r2SCAN+rVV10 predicts that monoclinic Ga2RuOS2 (space group No. 7) has a volume of 18 Å³/atom.

r2SCAN+rVV10 gives monoclinic UReO6 (space group No. 14) a calculated band gap of 1.6 eV.

DFT (r2SCAN) predicts that SmMo2Fe10 (space group Immm) has a shear modulus of 73 GPa and a Young's modulus of 190 GPa.

DFT (r2SCAN) gives orthorhombic Sr2TeO5 (space group No. 58) a formation energy of -2.2 eV/atom.

DFT (r2SCAN) predicts that monoclinic CuIn2WO4 (space group No. 14) has a density of 7.84 g/cm³, an energy above competing phases of 196 meV/atom, a cohesive energy of 4.89 eV/atom and a states at Fermi level of 0.21 per eV per atom.

r2SCAN+rVV10 predicts that BiSnTe3 (space group P-31m) has a density of 6.53 g/cm³ and a cohesive energy of 2.91 eV/atom.

DFT (r2SCAN) predicts that ScAl(BO3)2 (space group R-3) has a bulk modulus of 200 GPa.

DFT (r2SCAN) gives tetragonal lithium nitridoferrate(III) (Li3FeN2) (space group No. 122) a net magnetic moment of 0.0 μB/atom.

r2SCAN+DMFT at 600 K with a fixed double counting, paramagnetic gives tetragonal TiCoPd2 (space group No. 123) (double counting: fixed, bands: r2scan, kelvin: 600) a paramagnet's gap by DMFT of 0.0 eV and a paramagnet's largest lasting local moment along one axis by DMFT of 0.51 μB.

r2SCAN+rVV10 predicts that trigonal Sb2Se2S (space group No. 164) has a net magnetic moment of 0.0 μB/atom.

DFT (r2SCAN) predicts that tetragonal SrZnSn5 (space group No. 139) has a formation energy of -0.1 eV/atom.

r2SCAN+rVV10 gives tetragonal WS4 (space group No. 124) a density of 5.71 g/cm³, an energy above competing phases of 314 meV/atom, a cohesive energy of 4.38 eV/atom and a states at Fermi level of 0.24 per eV per atom.

r2SCAN+rVV10 gives tetragonal Y2Ni2S5 (space group No. 123) (remark: the magnetic order is undecided) a net magnetic moment of 0.1 μB/atom.

DFT (r2SCAN) predicts that tetragonal Mn3Cu2 (space group No. 139) has a calculated band gap of 0.0 eV.

DFT (r2SCAN) predicts that monoclinic Cs2NbVS5 (space group No. 8) has a density of 3.41 g/cm³, an energy above competing phases of 137 meV/atom, a cohesive energy of 4.28 eV/atom and a states at Fermi level of 0.36 per eV per atom.

r2SCAN+rVV10 gives monoclinic V5Te4 (space group No. 12) a formation energy of -0.6 eV/atom.

DFT (r2SCAN) predicts that tetragonal FeNb15O11 (space group No. 123) has a shear modulus of 112 GPa and a Young's modulus of 289 GPa.

r2SCAN+rVV10 gives tetragonal BiSc2F3 (space group No. 99) a density of 4.91 g/cm³, an energy above competing phases of 96 meV/atom, a cohesive energy of 5.32 eV/atom and a states at Fermi level of 0.01 per eV per atom.

r2SCAN+rVV10 predicts that the (001) surface plane of orthorhombic BaMgS2 (space group No. 62) has a surface energy of 0.7 J/m2.

r2SCAN+rVV10 predicts that orthorhombic cobalt dibromide (CoBr2) (space group No. 58) has a net magnetic moment of 0.0 μB/atom.

Measurements on TeO3 (R-3c) find a volume of 11.27 Å³/atom (diffraction). DFT (r2SCAN) gives triclinic tellurium(VI) oxide (TeO3) (space group No. 2) a volume of 15 Å³/atom.

DFT (r2SCAN) gives the (0001) surface plane of trigonal LiSc2S3 (space group No. 164) a work function of 2.5 eV.

DFT (r2SCAN) predicts that orthorhombic Cs2KOsO6 (space group No. 31) has a formation energy of -1.4 eV/atom.

DFT (r2SCAN) gives Mn2Co4GeP (space group I41/amd) a bulk modulus of 222 GPa.

r2SCAN+U predicts that orthorhombic CaNiIn2O5 (space group No. 62) has a volume of 12 Å³/atom.

DFT (r2SCAN) gives hexagonal ScCo2BeB2 (space group No. 191) a largest atomic moment of 0.53 μB, a magnetisation of 0.00 T, a size of the spin polarisation at Fermi level of 0.00 % and a lead of parallel spins over the best other order of -7 meV per magnetic atom.

DFT (r2SCAN) gives orthorhombic Fe5Co3Al20 (space group No. 38) a density of 4.29 g/cm³, an energy above competing phases of 2 meV/atom, a cohesive energy of 4.20 eV/atom and a states at Fermi level of 0.28 per eV per atom.

DFT (r2SCAN) predicts that trigonal Zn2TiMoN4 (space group No. 156) has a formation energy of -0.7 eV/atom.

r2SCAN+U predicts that tetragonal BaVO3 (space group No. 140) has a volume of 12 Å³/atom.

r2SCAN+U predicts that trigonal CsFe3W2O11 (space group No. 150) has a shear modulus of 15 GPa and a Young's modulus of 39 GPa.

DFT (r2SCAN) gives tetragonal niobium oxide phosphate (NbO(PO4)) (space group No. 85) a shear modulus of 59 GPa and a Young's modulus of 134 GPa.

DFT (r2SCAN) predicts that monoclinic SrZr2O5 (space group No. 10) (spin-paired calculation) has a formation energy of -3.4 eV/atom.